Simulation summary

With r2SCAN, we obtain for NbTa3W (C2/m) a net spin moment of 0.00 μB per atom.
Calculations on β-O8Pb3V2 with r2SCAN yield a V/N of 15.5 Å³/atom. In experiments on O8Pb3V2 (R-3m), the volume is 16.27 Å³/atom (diffraction).
With RPBE, we obtain for the BiO6Ru2 (0001) surface (P-31m) (remark: on (0001), nearest to Bi and O) a RPBE activation energy for H2 dissociation from the gas phase of 0.798 eV and an ETS for H2 dissociation in RPBE of 0.80 eV.
With r2SCAN, we obtain for ordered BaZr0.75Ti0.25O3 (Im-3m) a STH binding energy of 0.541 eV and a self-trapped hole level depth of 1.59 eV.
Calculations on AsNiO3 (P1) with the filling of voids (a learned potential's choice of filling) yield an incorporated Li content x (atoms/f.u.) of 0.5.
With r2SCAN, we obtain for CuErO8W2 (P-1) (remark: 4f moments left out) a net spin moment of 0.00 μB per atom.
Calculations on Zr3CBi (Pnma) with r2SCAN yield a V/N of 19.5 Å³/atom.
With r2SCAN, we obtain for the AuO32Sn8W7 (0 1 -1) surface (P1) (remark: perhaps lowered by a distortion) a surface energy of 0.37 J/m^2.